Simulation summary

Within DFT (PBE), LiO8V3 [P21/m, monoclinic] is found to have a unit-cell parameter a of 6.888 Å, a b lattice parameter of 3.575 Å, a lattice constant c of 11.893 Å and a crystallographic angle β of 104.75 °.
Within SCAN, CdSb [Pbca] is found to have a unit-cell parameter a of 6.497 Å, a b lattice parameter of 8.227 Å and a lattice constant c of 8.583 Å. When it is measured, a = 6.471, b = 8.253, c = 8.526 Å (diffraction, on the paper's own axes).
Within r2SCAN meta-GGA, B3Ni4 [Pnma, orthorhombic] is found to have a unit-cell parameter a of 11.837 Å and a b lattice parameter of 2.982 Å. In the lab, it shows a = 11.954, b = 2.982, c = 6.568 Å (diffraction, on the paper's own axes).
spinel CdCr2Se4 [Fd-3m, cubic] was studied in BEEF-vdW, where its unit-cell parameter a equals 10.959 Å. As measured, CdCr2Se4 (Fd-3m) has a = 10.755 Å (spinel).
Cu3Mg(OH)6Cl2 [P-3m1] was studied in vdW-DF-cx, where its unit-cell parameter a equals 6.226 Å and its lattice constant c equals 5.705 Å. Measurements on it find a = 6.273, c = 5.747 Å (293 K, diffraction).
Within RPBE, tremolite Ca2H2Mg5O24Si8 is found to have a unit-cell parameter a of 10.158 Å, a b lattice parameter of 18.450 Å, a lattice constant c of 5.400 Å and a crystallographic angle β of 103.77 °.
FeSi-type OsSi [P213] was studied in r2SCAN meta-GGA, where its unit-cell parameter a equals 4.758 Å. Measurements on it find a = 4.729 Å.
ErSi2 [P6/mmm, hexagonal] was studied in r2SCANh, where its unit-cell parameter a equals 4.034 Å and its lattice constant c equals 3.917 Å. When it is measured, a = 3.78 Å (hexagonal).